α-lithium aluminum hexahydride; r2SCAN; elastic shear modulus: 26.1 GPa; Young modulus: 63.4 GPa; lateral contraction ratio ν: 0.22; crystallographic density D_x: 1.03 g/cm3; incompressibility K: 37.1 GPa; universal elastic anisotropy (A_U): 0.83; vs measured: density = 1.02 g/cm³, bulk modulus = 32 GPa (powder, synchrotron X-ray diffraction in a diamond anvil cell)
potassium hexachlorocadmate (K4CdCl6) (R-3c, no. 167); r2SCAN+rVV10; electron DOS effective mass: 0.52 m_e; 300 K effective density of conduction-band states N_C: 9.4e+18 per cm³; energy of the next conduction band above the lowest one: 0.71 eV; effective mass of holes: 5.2 m_e; m_h* (DOS): 8.9 m_e; hole effective density of states (Nv) at room temperature: 6.7e+20 per cm³
Ca3Ir2Si4 (C2/m); r2SCAN; Re(ε) at 633 nm: 4.2; imaginary relative permittivity (2nk) at 633 nm: 14
ZrFeRh4Zn2 (P4/mmm, no. 123); r2SCAN; Zr 4d orbital occupancy per atom: 3.0; centre of gravity of the occupied Zr 4d states with respect to the Fermi energy: -3.00 eV; Fe 3d orbital occupancy per atom: 6.4; centre of gravity of the occupied Fe 3d states with respect to the Fermi energy: -3.67 eV; Rh 4d orbital occupancy per atom: 8.5; centre of gravity of the occupied Rh 4d states with respect to the Fermi energy: -2.53 eV